Experiment gives Ba2MnMoO6 (Fm-3m) an ordered moment of 3.87 μB (for Mn, 1.5 K, neutron powder diffraction).
Q: What does GGA-PBEsol give for Ba2MnMoO6 (Fm-3m) (remark: doubtful)?
A: The largest spin moment on one atom is 3.603 μB.

In the lab, unstrained Fe2Sr2O5 (Pnma) shows an ordered moment of 4.5 μB (for Fe, 77 K).
Q: What does HSE give for Fe₂Sr₂O₅ (Pbcm, No. 57) (uniaxial [010] strain of +1.6%)?
A: The largest spin moment on one atom is 4.161 μB.

Task: estimate the WC result for Mg4NiO5 (C2/m) (spins parallel).
Answer: largest spin moment on one atom 1.556 μB

Task: estimate the r²SCAN result for Co₄SrBaO₈ (P3̄1m, No. 162) (remark: not the ground state).
Answer: largest spin moment on one atom 2.960 μB